Compound & Symmetry & System & Theory & Remark & Result & experiment \\
\hline
Zn₂Cd₂TeSe₃ & C2 & - & r2SCAN+rVV10 & - & bulk modulus 57 GPa & - \\
GaMnSi & P4/nmm & - & r²SCAN & - & G-modulus 81 GPa; Young's modulus of elasticity 198 GPa & - \\
GaLi₅F₈ & P4₃32 & - & r²SCAN & - & bulk modulus 61 GPa & - \\
Ba3Sc4O9 & R-3m & - & r2SCAN+rVV10 & - & bulk modulus 135 GPa & - \\
ThOs4B4 & P42/n & - & r²SCAN & - & ρ 14.91 g cm⁻³; energy relative to competing phases -46 meV per atom; atomization energy per atom 7.45 eV per atom; density of states at the Fermi level 0.05 per eV per atom & - \\
cuprite cuprous oxide & - & - & r²SCAN & - & G-modulus 8 GPa; Young's modulus of elasticity 22 GPa & shear modulus = 10.35 GPa (cuprite), Young's modulus = 30.1 GPa \\
pseudocubic Si₃P₄ & P-43m & (2 1 1) surface & r²SCAN & may be polar & γ_surf 1.0 J m-2 & - \\
ilmenite-type MgGeO3 & R-3 & (10-14) surface & r²SCAN & - & γ_surf 1.4 J m-2 & - \\
Ca4YO(BO3)3 & Cm & - & HSE & - & calculated band gap 6.2 eV & - \\
VSnO₄ & P-1 & - & r2SCAN+U & the magnetic order is undecided & largest site-resolved magnetic moment 0.81 Bohr magnetons; saturation magnetization 0.18 T & - \\
Sn₂Zn₂SbP₃ & C2 & - & a photovoltaic cell's simulation (drift-diffusion, with HSE06's gap and AMSET on r2SCAN's bands) & - & monochromatic cell efficiency η at 520 nm 24.1 %; FF under 520 nm laser irradiation 79 %; Jsc/Pin (520 nm laser) 418 mA/W; Voc (520 nm laser) 0.73 V & - \\
Cs2LiVO4 & Cmc21 & - & HSE & - & bulk modulus K at the HSE06 level 27 GPa; HSE06 shear modulus G 11 GPa; HSE06 Young's modulus 29 GPa & - \\